CdHgZnTe3 [P3m1] by DFT (LDA) → hole mass (harmonic mean over directions) 0.082 m_e, shear modulus (Hill average) 17.24 GPa, Young's modulus (Hill average) 46.89 GPa, elastic constant C11 82.01 GPa, elastic constant C12 43.04 GPa, elastic constant C13 39.95 GPa
hexagonal LaCo₂Ga [P6₃/mmc, hexagonal] by BEEF-vdW → volume 18.9 Å³/atom
orthorhombic AlB₃N₃P [Amm2, orthorhombic] by SCAN → refractive index at 193 nm 2.421, extinction coefficient at 193 nm 1.438
tetragonal Ru₂NiAl₂ [I4mm, tetragonal], -1.2% uniaxial strain parallel to [001] by DFT (r2SCAN) → density of states within about 0.2 eV of the Fermi level 0.982 states/eV per atom, energy relative to the unstrained cell 1.158 meV/atom, uniaxial stress, positive in tension -2.252 GPa
K2NiF4-type Sr₂CrO₄, up-up-down spin configuration by DFT (PBEsol) → volume 12.6 Å³/atom [measured: Sr2CrO4 (Pna21): volume = 14.80 Å³/atom (diffraction)]
monoclinic Rb₂LaBiTe₄ [P2/m, monoclinic], at a pressure of 1 GPa by DFT (PBEsol) → hole mass (harmonic mean over directions) 0.517 m_e, shear modulus (Hill average) 15.57 GPa, Young's modulus (Hill average) 40.14 GPa, Poisson's ratio (Hill average) 0.289, longitudinal speed of sound in a polycrystal 3.036 km/s
SrIr3Zn2 [P6/mmm] by DFT (r2SCAN) → density 12.55 g/cm³, mean distance to the nearest neighbour 2.671 Å, lattice constant a 5.465 Å, lattice constant c 4.067 Å, mean distance from the Zn site to its 6 nearest neighbours 2.574 Å
tetragonal Cr₈Ta [I4/mmm, tetragonal] by DFT (r2SCAN) → density 9.165 g/cm³, mean distance to the nearest neighbour 2.416 Å, lattice constant a 8.654 Å, lattice constant c 2.888 Å, mean distance from the Cr site to its 14 nearest neighbours 2.659 Å
AgAu5In4Sb4 [P-1], at 1.5 GPa by DFT (r2SCAN) → lattice constant a 6.811 Å, lattice constant b 6.831 Å, lattice constant c 8.179 Å, density 10.22 g/cm³, mean distance to the nearest neighbour 2.734 Å, shortest distance from In to its first shell of neighbours 2.753 Å
triclinic C₆H₁₆Al₂Cl₄N₂ [P1̄, triclinic] by rev-vdW-DF2 → electron effective mass 1.04 m_e
monoclinic PdPtSn₂S₆ [Cm, monoclinic] by r2SCAN+rVV10 → volume 23.4 Å³/atom
tetragonal SrEu₃Mg₄ [P4/mmm, tetragonal] by HISS → magnetic moment 2.84 μB/atom
cubic TiAuF₆ [Fm3̄m, cubic] by PET-MAD-S 1.6 (machine-learned potential) (remark: without LO-TO splitting) → highest zone-center phonon 626 cm-1
Cu2SiS2Te [Imm2] by DFT (PBEsol) → bulk modulus 80 GPa
CoAg [R-3m], +1.6% biaxial strain in the (0001) plane by DFT (PBEsol) → orbital moment of the most magnetic element 0.103 μB, energy relative to the unstrained cell 6.883 meV/atom, mean in-plane stress, positive in tension 4.905 GPa
V6MnCo [Cmmm], +1.5% biaxial strain in the (010) plane by DFT (PBEsol) → density of states within about 0.4 eV of the Fermi level 0.913 states/eV per atom, energy relative to the unstrained cell 7.587 meV/atom, mean in-plane stress, positive in tension 6.474 GPa
hexagonal W₂GaC [P6₃/mmc, hexagonal] by SevenNet-0 (machine-learned potential) → volume 13.4 Å³/atom
Hf3GeC2 [P63/mmc] by BEEF-vdW → calculated band gap 0.00 eV
ZrS3 [P21/m], -0.75% uniaxial strain along [001] by SCAN+rVV10 → electron effective mass 0.75 m_e
orthorhombic Co₃P₂O₈ [Cmce, orthorhombic] by MVS → calculated band gap 0.00 eV
CsUTiTe5 [Pmma], +0.8% biaxial strain in the (001) plane by DFT (r2SCAN) (remark: doubtful) → energy relative to the unstrained cell 0.674 meV/atom
tetragonal Pb₄SnSeTe₄ [I4/mmm, tetragonal] by SevenNet-l3i5 (machine-learned potential) → elastic constant C44 11.88 GPa, Poisson's ratio (Hill average) 0.270, longitudinal speed of sound in a polycrystal 2.996 km/s, transverse speed of sound in a polycrystal 1.683 km/s, elastic Debye temperature 172.1 K
monoclinic C₇H₈Se [P2₁, monoclinic] by r2SCAN+rVV10 → hole mass (harmonic mean over directions) 3.007 m_e
monoclinic ordered Mg₀.₅Hg₀.₂₅Zn₀.₂₅S [Cm, monoclinic], ε_biax = -1.5% in the (010) plane by DD-RSH-CAM → calculated band gap 3.07 eV